γ-Ni
functional: DFT (PBEsol)
elastic constant C12: 182.4 GPa
elastic constant C44: 148.4 GPa
largest spin moment on one atom: 0.653 μB
measured: C12 = 147.3 GPa (single crystal, 293 K, adiabatic), C44 = 123.5 GPa (10 MHz pulse-echo), ordered moment = 0.6 μB (fcc, for Ni, 0 K, neutron diffraction)